Simulation summary

compound	space group	case	method	result	experimental value
RbTe	Pbam	-	DFT (PBEsol)	cell length a 5.727 Å; b lattice parameter 10.92 Å; c-axis lattice parameter 4.852 Å; density 4.662 g/cm^3; average nearest-neighbour interatomic distance 3.185 Å; shortest center-to-vertex distance in the Rb coordination polyhedron 3.528 Å	a = 11.151, b = 5.854, c = 4.821 Å (Rietveld refinement of powder diffraction data, on the paper's own axes)
ScCo2Sn	Pm-3m	-	MACE-MPA-0 (machine-learned potential)	formation energy -0.26 eV atom⁻¹	-
CaNiSi2	P63/mmc	-	hybrid DFT (HSE06)	volume per atom 17.3 Å^3/atom	-
Ti6P2O	C2/m	-	PBEsol+DMFT	highest long-lived on-site d-electron moment in the paramagnetic (PM) phase 0.166 μB; maximum instantaneous local moment of a d shell 1.656 μB; quasiparticle mass renormalization 1.232	-
KBaHgSb	P-43m	-	N12-SX	theoretical band gap Eg 1.23 eV	-
Mg2Y2Rh4SnSi3	C2/m	P-1 atomic arrangement with 46% mixed pairs	MACE-MPA-0 (machine-learned potential)	volume per atom 17.8 Å^3/atom	-
Ti2ScN	R-3m	on the lattice of Ti2GaN	hybrid DFT (HSE06)	θD^el 559.9 K	-
Cd5Hg3S8	P3m1	+1.6% biaxial (11-20) strain at constant perpendicular cell length	PET-OMat-S+D3(BJ) (machine-learned potential)	strain energy 4.954 meV/atom; mean biaxial stress (tension positive) 1.889 GPa	-
Li2SiSO6	R3	-	hybrid DFT (HSE06)	theoretical direct band gap 7.456 eV; harmonic average of the effective mass of holes over crystal directions 3.199 mₑ; Voigt–Reuss–Hill shear modulus 69.65 GPa; isotropic Young's modulus in the Voigt–Reuss–Hill (VRH) scheme 174.9 GPa; elastic stiffness c11 429.4 GPa; elastic stiffness c12 128.2 GPa	-
LuCoPb	P63/mmc	-	DFT (r2SCAN)	formation energy -0.12 eV atom⁻¹	-
SrTlO6Cl	P312	-	DFT (r2SCAN)	compression modulus 89 GPa	-
FePt3	I4/mmm	-	DFT-LDA	DOS within ~0.2 eV of EF 1.170 states/eV per atom; mean Fermi velocity ⟨vF⟩ 2.821 10⁵ m/s; spin polarization near EF -8.48 %; maximum site-projected spin moment 2.985 μB; MAE (positive for easy axis) -0.243 meV/atom; magnetocrystalline anisotropy constant K (K > 0 for an easy axis) -2.785 MJ/m³	FePt3 (chemically disordered, Fm-3m): magnetic anisotropy constant = 0.006 MJ/m³ (film, uniaxial Ku, disordered by ion irradiation); FePt3 (phase not stated): ordered moment = 3.3 μB (for Fe)
PtRhNiAl3	P4mm	-	r2SCAN+SOC	volume per atom 13.1 Å^3/atom	-
MgAg2GeSe4	P1	-	MS1	photon energy at which the absorption coefficient reaches 10 μm⁻¹ 1.642 eV; reflectance at 589 nm 24.10 %; refractive index at 589 nm 2.712; 589 nm extinction coefficient 0.716; refractive index at 193 nm 2.233; 193 nm extinction coefficient 1.775	-
Mg4Ta2Pd3Pt3	P4/mmm	-	optPBE-vdW	DOS within ~0.4 eV of EF 0.475 states/eV per atom	-
Mo3VSe3Te5	P3m1	at 6 GPa	rev-vdW-DF2	net magnetic moment μ 0.07 μB/atom	-
Ni5Si	Cmmm	ferromagnetic configuration	LAK	DOS within ~0.4 eV of EF 0.700 states/eV per atom; spin polarization near EF -48.58 %; maximum site-projected spin moment 0.562 μB	-
Fe9Ge	C2/m	[001] axis strained uniaxially by +2.4%	DFT (r2SCAN)	DOS within ~0.2 eV of EF 0.406 states/eV per atom; spin polarization near EF -13.21 %; maximum site-projected spin moment 2.601 μB	-
wolframite InTaO4	-	-0.5% (001) biaxial strain	hybrid DFT (HSE06)	theoretical direct band gap 5.507 eV; strain energy 0.709 meV/atom; mean biaxial stress (tension positive) -1.580 GPa	-
Hf2Zr2NbN5	R-3m	-	DFT (PBEsol)	theoretical band gap Eg 0.00 eV	-
TiMo5Al2	P-4m2	-	hybrid DFT (HSE06)	theoretical band gap Eg 0.00 eV	-
LiVBr4	P2/m	spins 120° spiral	rVV10	average nearest-neighbour interatomic distance 2.583 Å	-
ZnSiSbP	I212121	-	r2SCAN0	theoretical band gap Eg 1.87 eV	-
C16H11ITe	P1	-	HSE06+D3	volume per atom 12.5 Å^3/atom	-
BaAl4	I4/mmm	+1.5% biaxial (001) strain at constant perpendicular cell length	SCAN	DOS within ~0.2 eV of EF 0.268 states/eV per atom; strain energy 3.559 meV/atom; mean biaxial stress (tension positive) 1.689 GPa	-
Ba4Ga6O12S	I-43m	-	DFT (PBEsol)	volume per atom 19.8 Å^3/atom	-
Eu3Sn2Se2Te3	C2/m	-	DFT (r2SCAN)	maximum site-projected spin moment 6.552 μB	-
Ni2MnSb	P42/mmc	-	DFT (PBEsol)	density 8.836 g/cm^3; average nearest-neighbour interatomic distance 2.552 Å; cell length a 6.103 Å; c-axis lattice parameter 5.935 Å	-
Cd2GeSiN4	I-42m	at the lattice parameters of Zn2GeSiN4	DFT (PBEsol)	electron effective mass 0.24 mₑ	-
Sn2Zn4SSe5	Cm	-	DFT (r2SCAN)	harmonic average of the effective mass of holes over crystal directions 0.845 mₑ	-
CdZn4Te5	R-3m	-	DFT (PBEsol)	volume per atom 23.5 Å^3/atom	-
CsPbBr3	R-3c	-	DFT (PBEsol)	volume per atom 39.5 Å^3/atom	CsPbBr3 (Pnma): volume = 39.83 Å³/atom (diffraction)